tetragonal BiCu2InSe4 in No. 121, neutral Se vacancy defect, 32-atom cell
functional: HSE
calculated largest gap near E_F: 0.823 eV
calculated HOMO-LUMO gap: 0.823 eV

tetragonal GeP in I4mm, (110) surface, 5.0 Å film
functional: HISS
calculated VBM–CBM gap: 0.00 eV
experiment: bulk GeP (C2/m): band gap 0.9 eV